Task: estimate the MACE-MPA-0 (machine-learned potential) result for BeHgS₂ in I-42d, tetragonal.
Answer: formation energy per atom -0.56 eV per atom

Task: estimate the optPBE-vdW result for CuGaSTe in I2₁2₁2₁, orthorhombic.
Answer: formation energy per atom -0.43 eV per atom

Task: estimate the PBEsol result for TlSbF₆ in C2/m, monoclinic.
Answer: formation energy per atom -2.24 eV per atom

Q: What does PET-OMAD-S (machine-learned potential) give for ZrWAg in P4/nmm?
A: The formation energy per atom is -0.04 eV per atom.

Task: estimate the PBEsol result for MgHg6Te7 in R3m.
Answer: formation energy per atom -0.24 eV per atom

Task: estimate the LDA result for MgGeN₂ in Cm, monoclinic (remark: doubtful: it includes the strain energy of another functional's geometry).
Answer: formation energy per atom -0.78 eV per atom

Task: estimate the PBEsol result for MgCd₂Hg₂Te₅ in Imm2, orthorhombic.
Answer: formation energy per atom -0.37 eV per atom

Task: estimate the HSE06+D3(BJ) result for BiTeI in C2/m.
Answer: formation energy per atom -0.51 eV per atom
Experimentally, BiTeI (P3m1) has a formation enthalpy of -82.58 kJ/mol (298 K, EMF data of Aliev and Babanly 2008).

Task: estimate the PET-MAD-S 1.6+D3(BJ) (machine-learned potential) result for Ca3MgPBiI2 in Pm.
Answer: formation energy per atom -1.42 eV per atom

Q: What does AM05 give for K₂NaInI₄ in P2/m, monoclinic (remark: doubtful: it includes the strain energy of another functional's geometry)?
A: The formation energy per atom is -1.20 eV per atom.

Q: What does r2SCAN give for MgZnS₂ in P-4m2, tetragonal?
A: The formation energy per atom is -1.30 eV per atom.

Task: estimate the LDA result for K2RuBr6 in Fm-3m (remark: doubtful: it includes the strain energy of another functional's geometry).
Answer: formation energy per atom -1.22 eV per atom